- Ba2 O6 Pb1 W1 (Fm-3m, cubic): a calculation of effective masses (r²SCAN on HSE06's structure, without spin-orbit coupling) mean hole mass in r2SCAN 0.37 mₑ, density-of-states mass of the electrons 3.55 mₑ, electron mass in the lightest direction 1.75 mₑ, electron mass in the heaviest direction 1.75 mₑ, electrons' distance to the next band at their edge 1.02 eV, density-of-states mass of the holes 0.92 mₑ
- Sc1 Sn1 Ta1 (I4/mmm, tetragonal): the learned potential PET-MAD, at its own relaxed structure and not DFT's volume in a learned potential, at its own relaxed structure 21.64 Å³ per atom, formation energy in a learned potential, at its own relaxed structures -0.445 eV per atom, energy above rivals in a learned potential, at its own relaxed structures 30 meV per atom
- NiHg (Pm-3m), compare: mixture: PBE volume in PBE 15.61 Å³ per atom, formation energy in PBE 0.203 eV per atom [lab value: NiHg (P4/mmm): volume = 13.98 Å³/atom (diffraction)]
- Hf2 N1 Sc1 (P6_3/mmc, hexagonal): r2SCAN volume 17.7 Å³ per atom